Simulation summary

Q: What does GGA-PBEsol give for a $\mathrm{P_{Se}}$ center in sulvanite-type copper vanadium selenide (1 in 16)?
A: The lattice constant a is 5.508 Å, the mean distance from the doped site to its 4 nearest neighbours is 2.247 Å and the change in volume per atom is -0.420 %.

Task: estimate the rev-vdW-DF2 result for W$_{2}$Mo$_{2}$SeTe$_{7}$ (P3m1, No. 156).
Answer: lattice constant a 3.504 Å and lattice constant c 27.93 Å

Q: What does GGA-PBEsol give for Sr$_{5}$Si$_{3}$ (I4/mcm, No. 140)?
A: The lattice constant a is 7.970 Å and the lattice constant c is 15.65 Å.
As measured, Sr5Si3 (I4/mcm) has a = 8.089, c = 15.733 Å (298 K, diffraction).

Task: estimate the r2SCAN meta-GGA result for PdCs2I6 (I4/mmm).
Answer: lattice constant a 9.124 Å, lattice constant c 9.220 Å, density 4.905 g/cm³, mean distance to the nearest neighbour 2.999 Å and shortest distance between two atoms 2.651 Å
Experiment gives PdCs2I6 (I4/mmm) a = 8.987, c = 9.24 Å (single crystal, single-crystal X-ray diffraction).